Computed values

SevenNet-l3i5 (machine-learned potential) predicts that Rh2Ni7 (Fmmm) has an isotropic shear modulus μ (Hill approximation) of 76.27 GPa, an E_Hill of 205.4 GPa, a Poisson's ratio (Hill) of 0.347, an isotropic aggregate VP of 5.784 km/s, an isotropic aggregate VS of 2.802 km/s and a ΘD (elastic) of 412.8 K.
HSE06+D3 predicts that C10H12P2O4 (#2) (at 2 GPa) has a calculated band gap of 4.57 eV.
MACE-MPA-0 (machine-learned potential) predicts that TaAsSe (P4/nmm) has a lowest zone-center optical phonon frequency (negative if imaginary) of 62.33 cm⁻¹.
r2SCAN+D3(BJ) predicts that AlGaO3 (#36) has a calculated minimum direct band gap of 3.822 eV. As measured, AlGaO3 (alloy, R-3c) has a band gap of 6.45 eV (film, XPS energy-loss onset).
r2SCAN gives K2PdS2 (Cmc21) a cell volume per atom of 24.9 Å³ per atom.
BEEF-vdW gives Mn3Ir (Pm-3m) a net spin moment of 0.64 Bohr magnetons per atom.
SevenNet-l3i5 (machine-learned potential) predicts that GaCo3Mg2 (#166) has a cell volume per atom of 14.0 Å³ per atom.
M05-2X predicts that CdLiCsSe2 (#5) has a calculated band gap of 5.09 eV.
r2SCAN gives RuTi2 (#164) a density of states within about 0.2 eV of the Fermi energy of 0.620 states/eV per atom, a spin polarization P close to the Fermi level of 6.79 % and a maximum atom-resolved spin moment of 1.277 μ_B.
rev-vdW-DF2 predicts that HgCdS2 (#11) has a directionally averaged hole effective mass (harmonic mean) of 0.276 m_e.
WC gives Mo3Co4Ni5 (P4/mmm) (-1.5% uniaxial strain along [110]) a density of states within about 0.4 eV of the Fermi energy of 1.287 states/eV per atom.
PBEsol gives Pt3AgIn2 (P4/mmm) a cell volume per atom of 16.8 Å³ per atom.
HSE06 predicts that AuMgSb (#216) has a density of states within about 0.2 eV of the Fermi energy of 0.099 states/eV per atom.
PBEsol predicts that HgRb4P2 (#166) has a lowest zone-center optical phonon frequency (negative if imaginary) of 39.11 cm⁻¹.
PBEsol predicts that Sn2Al4IrCe (#123) has a cell volume per atom of 20.8 Å³ per atom.
HSE06 predicts that Al7N5P2 (#119) has a calculated band gap of 0.00 eV.